First-principles data

Formula	Space group	Case	experiment	Functional	Volume [Å³/atom]
orthorhombic TaNbAsP	Imm2	-0.75% equibiaxial strain in (001)	-	GGA-PBE	16.7
rhombohedral potassium rubidium cadmium oxide (KRbCd2O3)	R-3m	-	-	MACE-MPA-0 (machine-learned potential)	30.3
tetragonal scandium aluminum nitride (Sc3Al2N5)	I4/mmm	-	-	PET-MAD-S 1.6 (machine-learned potential)	10.2
pyrochlore-type La2Zr2O7	-	uniaxial [001] strain of -1.6%	unstrained La2Zr2O7 (Fd-3m): volume 14.26 Å³/atom (diffraction)	GGA-PBEsol	14.0
PtCuAsS2	Cmc21	-1.2% uniaxial strain along [010]	unstrained PtCuAsS2 (Cmc21): volume 17.45 Å³/atom (diffraction)	GGA-PBEsol	17.1
hexagonal AgAl intermetallic	P-6m2	-2% equibiaxial strain in (0001)	unstrained AgAl (R-3m): volume 17.18 Å³/atom (diffraction)	SevenNet-0 (machine-learned potential)	16.7
rhombohedral titanium tantalum carbide (TiTaC2)	R3m	-2% equibiaxial strain in (0001)	-	PET-MAD-S 1.6 (machine-learned potential)	13.2
CaHBO3	P21/c	-2% biaxial strain in the (001) plane	unstrained CaHBO3 (P21/c): volume 10.61 Å³/atom (diffraction)	GGA-PBE	10.8
cubic PdSe2	-	-	PdSe2 (Pbca): volume 21.20 Å³/atom (diffraction)	PET-OMat-S (machine-learned potential)	20.7
orthorhombic magnesium zinc oxide (MgZn3O4)	Pmm2	-0.75% equibiaxial strain in (001)	-	MACE-MPA-0+D3(BJ) (machine-learned potential)	12.0
hexagonal CoAg intermetallic	P-6m2	uniaxial [1-100] strain of -3.6%	-	SevenNet-0 (machine-learned potential)	14.4
monoclinic SnGe2Te3	Cm	-2% equibiaxial strain in (100)	-	PET-OMat-S (machine-learned potential)	29.3
Ca3PSb	Pmm2	-	-	PET-OMAD-S (machine-learned potential)	33.6
wurtzite ZnSe	P63mc	-0.75% biaxial strain in the (0001) plane	unstrained ZnSe (P63mc): volume 22.39 Å³/atom (diffraction)	GGA-PBEsol	22.2
monoclinic cesium titanium chromium oxide (Cs2Ti4Cr2O13)	C2/m	-	-	PBE+U	13.6
monoclinic ZrSi7C8	Pm	-	-	GGA-PBE	11.3